DFT results

With PBEsol, we obtain for hexagonal B₅CMg₃ [P-6m2] a total magnetic moment per atom of 0.00 μ_B/atom.
Calculations on trigonal BiLiSe₂ [P3m1] with HSE06 yield a HSE06 minimum same-k energy spacing from the lowest conduction band to the next near the conduction band minimum (up to 5 eV) of 1.55 eV.
Calculations on orthorhombic Nb₂Si₅V₄ [Ibam] with r²SCAN yield a D_calc of 5.89 g/cm3, a cohesive energy Ec of 5.68 eV per atom and a density of states at the Fermi level of 0.612 per eV per atom.
With r²SCAN, we obtain for rhombohedral potassium niobate [R3m] a modulus of rigidity of 44 GPa and a modulus of elasticity of 118 GPa.
Calculations on monoclinic AcBaC₄ [C2/m] with r²SCAN yield a square root of the Fermi-surface average of v_F² of 7.18 10⁵ m/s, a plasma frequency ωp along a of 3.95 eV, a plasma frequency along the b axis of 3.63 eV and a ħω_p,c of 3.42 eV.
Calculations on rhombohedral Ga₂SSe [R3m] with r²SCAN yield a compression modulus of 24 GPa.
Calculations on triclinic Cd₂O₁₆Se₇ [P1] (temperature: 300) with Boltzmann equation in r2SCAN yield an average κL (r2SCAN, 300 K) of 0.65 W/m-K, a lowest directional κL at 300 K (r2SCAN, phonon BTE) of 0.53 W/m-K, a lattice thermal conductivity anisotropy ratio κ_max/κ_min at 300 K (BTE, r2SCAN) of 1.49, a r2SCAN Boltzmann-equation mean phonon linewidth relative to frequency at 300 K of 6.25 % and a Wigner coherence term as a fraction of the total lattice thermal conductivity at 300 K (r2SCAN, Boltzmann transport) of 52.53 %.
With r²SCAN, we obtain for rhombohedral AgAsH₂InPSr₂ [R3m] a compression modulus of 47 GPa.
Calculations on monoclinic InMnO₆Rb₆ [P2₁] with r2SCANh yield an enthalpy of formation of -1.56 eV per atom.
Calculations on the (011) face of orthorhombic Ga₄N₄OZn [Imm2] with r²SCAN (remark: may be polar) yield a surface energy γ of 1.95 J/m².
With r²SCAN, we obtain for orthorhombic HgMg₂Te₃ [Fdd2] (temperature: 300) a κph ∥ c (300 K, BTE, r2SCAN) of 1.18 W/m-K.
Experimentally, LiFeAs (P4/nmm) has a volume of 14.94 Å³/atom (100 K, diffraction). Calculations on tetragonal lithium iron arsenide (LiFeAs) [P4/nmm] with r²SCAN yield a cell volume per atom of 15.7 A^3/atom.